Compound, Symmetry, Case, experiment, Method, Result
orthorhombic ZrGeO4, "Pmn2_1, No. 31", under biaxial strain of +1.5% in the (100) plane, unstrained ZrGeO4 (I41/a): volume = 10.41 Å³/atom (diffraction), PBE, volume per atom 12 Å^3/atom
HfNiGeSi, Pm, -2.4% biaxial strain in the (001) plane, -, PBE, lattice parameter a 5.981 Å; length of lattice vector b 2.994 Å; lattice parameter c 6.893 Å; mass density 9.092 g cm⁻³; ⟨d_NN⟩ 2.457 Å; minimum first-shell distance around Si 2.291 Å
monoclinic ZrSi5C5Sn, "Cm, No. 8", -, -, MACE-MPA-0 (machine-learned potential), shear modulus (VRH average) 69.48 GPa; Young's modulus (Voigt–Reuss–Hill average) 179.6 GPa
hexagonal TiSiC2, "P6_3mc, No. 186", using the ZrSiC2 cell parameters, -, PBE, calculated min. direct gap 1.239 eV